We ran r²SCAN on Sc3TiN4 in R-3m and found that its density is 4.58 g/cm³, its energy above competing phases is 3 meV/atom, its cohesive energy is 6.61 eV/atom and its states at Fermi level is 0.17 per eV per atom. When BaSrMgAs2 in Cmc2_1 is calculated with r2SCAN+rVV10, the lattice thermal conductivity along a at 300 K by the Boltzmann equation in r2SCAN is 3.27 W/(m K), the lattice thermal conductivity along b at 300 K by the Boltzmann equation in r2SCAN is 1.80 W/(m K), the lattice thermal conductivity along c at 300 K by the Boltzmann equation in r2SCAN is 2.51 W/(m K), the free path beyond which half of the heat is carried at 300 K by the Boltzmann equation in r2SCAN is 32.4 nm, the mean lattice thermal conductivity with one isotope of each element at 300 K by the Boltzmann equation in r2SCAN is 2.54 W/(m K) and the share of the heat-carrying phonons' scattering that is by four-phonon collisions at 300 K by the Boltzmann equation in r2SCAN is 4.6 %. When Li2ZnNb4O12 in P1 is calculated with r²SCAN, the density is 4.97 g/cm³, the energy above competing phases is 29 meV/atom and the cohesive energy is 6.09 eV/atom. When Dy2MnPtO6 in P2_1/c is calculated with r2SCAN+U, the volume is 11.8 Å³ per atom. When Ti4GaN2 in Cmcm is calculated with linear response in r2SCAN, the electron-phonon coupling λ is 0.31. When the AgCuAl2S4 (312) surface in I-4 is calculated with r2SCAN+rVV10, the surface energy is 0.83 J/m². We ran r2SCAN+U on Cu3MgAs4O14 in P1 and found that its volume is 12.5 Å³ per atom. We ran Meep, on r2SCAN with the gap of HSE06 on SrCaSi in Pnma and found that its wire-grid extinction ratio at 193 nm is 10.3 dB and its wire-grid transmittance at 193 nm is 23 %. When Ca2Ga in C2/m is calculated with optB86b-vdW, the formation energy is -0.34 eV per atom. We ran r²SCAN on YPd5Al2 in I4/mmm and found that its volume is 15.7 Å³ per atom. We ran Boltzmann equation in the hybrid HSE06 on cadmium diphosphide in Pna2_1 and found that its share of the lattice thermal conductivity that is tunnelling between modes at 300 K by the Boltzmann equation in HSE06 is 0.52 %, its ratio of the best direction's lattice thermal conductivity to the worst's at 300 K by the Boltzmann equation in HSE06 is 1.15, its lattice thermal conductivity in its worst direction at 300 K by the Boltzmann equation in HSE06 is 9.69 W/(m K), its mean width of the phonons, as a share of their frequency, at 300 K by the Boltzmann equation in HSE06 is 0.98 %, its mean lattice thermal conductivity at 300 K by the Boltzmann equation in HSE06 is 10.19 W/(m K) and its mean lattice thermal conductivity in HSE06 at 300 K in grains of 20 nm is 1.5 W/(m K). Experiment gives CdP2 (P43212) a thermal conductivity of 15 W/(m K) (single crystal, 300 K). We ran HSE on langasite-type La3Ga5HfO14 and found that its formation energy is -2.75 eV per atom. We ran HSE on monoclinic lanthanum orthotantalate and found that its calculated least direct gap is 5.17 eV and its calculated band gap with spin-orbit coupling is 5.02 eV. When V4GaGeC2 in P-6m2 is calculated with r²SCAN, the phonon-limited resistivity at 300 K along the best direction in r2SCAN is 16.19 μΩ cm. When BaGa2Sb2O7 in R32 (gap: HSE06, wavelength: 589, thickness: 500) is calculated with an independent-particle absorption spectrum (r2SCAN, shifted to HSE06's gap), the calculated height of the onset of absorption above the band gap is 0.26 eV, the refractive index at 589 nm is 1.87 and the birefringence at 589 nm is 0.094. When Cu4TiTe4 in I-42m is calculated with r²SCAN, the formation energy is -0.35 eV per atom.